Calculated properties

AM05 run on LaRuAl3 (space group Pm-3m) finished: computed bandgap energy = 0.0 eV
HSE06 run on ordered CuAl₀.₅In₀.₅Br₄ (space group C2), 1/1 SL finished: computed bandgap energy = 3.1 eV
HSE06 run on CuInSeS (space group Pm), 2 + 2 superlattice finished: computed bandgap energy = 0.9 eV; vs experiment: CuInSeS (alloy, I-42d): band gap = 1.2 eV
HSE06 run on TaSnS3Se (space group Pmc21) finished: computed bandgap energy = 0.0 eV